r²SCAN gives Pb7SnS6Se2 [P2/m] (+1.5% biaxial strain in the (100) plane) a volume per atom of 27.6 Å3/atom.
BLYP gives Ti2Si2MoC5 [P3m1] (P3m1 ordered phase, 0% dissimilar pairs) (remark: doubtful: it includes the strain energy of another functional's geometry) an E_rel (reference: P3m1 ordering, 25% unlike pairs) of 25.22 meV atom⁻¹.
vdW-DF2 gives Co3Cu3Al2 [Amm2] a total magnetic moment per atom of 0.31 μB/atom.
r²SCAN predicts that KCrOsO6 [P312] has an E_form of -1.54 eV atom⁻¹.
r²SCAN predicts that LiAlSe2 [Pmm2] has a median photon energy of the optical transitions of 6.894 eV and an energy relative to the I-42d ordering of 24.01 meV atom⁻¹.
LDA gives isoferroplatinum (FePt3) (remark: not the ground state) a volume per atom of 14.0 Å3/atom. When FePt3 (Pm-3m) is measured, the volume is 14.42 Å³/atom (diffraction).
vdW-DF-C09 gives CBr3F3Si [C2/m] (in the CCl3F3Si lattice) a m_e* of 1.40 m0.
DD-r2SCANH predicts that C7H6ClNO2 [P-1] (P = 6 GPa) has a calculated E_g (direct) of 5.515 eV.
r²SCAN predicts that CuCl [F-43m] (in the CuBr lattice) has a calculated band gap of 0.67 eV. In the lab, unstrained CuCl (F-43m) shows a band gap of 3.4 eV.
HSE06 predicts that LaMnNP [P4/nmm] (+3% biaxial strain in the (001) plane, other dimensions held) has a calculated band gap of 0.00 eV.
r²SCAN predicts that Ti3Mo2Cu [P4/mmm] has an average DOS within approximately ±0.2 eV of the Fermi level of 1.063 states/eV per atom, a G_H of 24.91 GPa, an isotropic Young's modulus in the Voigt–Reuss–Hill (VRH) scheme of 71.02 GPa, an elastic constant C11 of 223.3 GPa, an elastic constant C12 of 142.5 GPa and an elastic constant C13 of 113.8 GPa.
PBEsol gives K2PbCd2Te4 [C2/m] ([100] axis strained uniaxially by +1%) a volume per atom of 34.5 Å3/atom.
vdW-DF-cx predicts that SrAg2S2 [I41/amd] ([100] axis strained uniaxially by -0.75%) has a calculated E_g (direct) of 2.120 eV.
HSE06 gives WRu2Zn [P4/mmm] an elastic constant C13 of 165.7 GPa, an elastic constant C33 of 336.6 GPa, an elastic constant C44 of 118.5 GPa, a Poisson's ratio ν_H in the Hill approximation of 0.304, a longitudinal wave velocity of the polycrystalline aggregate of 5.432 km/s and a shear sound speed (polycrystalline) of 2.884 km/s.
SCAN0 predicts that In5GaP3Sb3 [Pmm2] has a calculated band gap of 1.03 eV.
PBEsol+DMFT predicts that Ti2W10Al3Cu [Fmm2] has a calculated band gap of 0.00 eV.
rVV10 predicts that Ar [R-3m] (P = 2 GPa) has a H − H_bcc of -10.67 meV atom⁻¹.
N12 gives BaAl2PbO6 [R-3] (remark: doubtful) a directionally averaged hole effective mass (harmonic mean) of 1.812 m0.
PBEsol gives V6Ga2C [I4/mmm] (+1.5% biaxial (100) strain at constant perpendicular cell length) a calculated band gap of 0.00 eV.
PET-MAD-S 1.6 (machine-learned potential) predicts that Pb5GeSe3S3 [P4/mmm] has a lowest ω_opt(Γ) (< 0 if imaginary) of -120.3 cm-1.
rev-vdW-DF2 predicts that La2NBi [P4/nmm] has an E_form of -1.31 eV atom⁻¹.
PBEsol+SOC gives LiMnC2O6 [R-3] a total magnetic moment per atom of 0.40 μB/atom.
HSE06 gives Ca2CuO3 [Immm] (P = 15 GPa) a calculated band gap of 0.00 eV. In the lab, Ca2CuO3 (Immm) at ambient pressure shows a band gap of 1.7 eV (electron spectroscopy).
r²SCAN gives Pb5CdSe3Te3 [P3m1] a m_e* of 0.18 m0.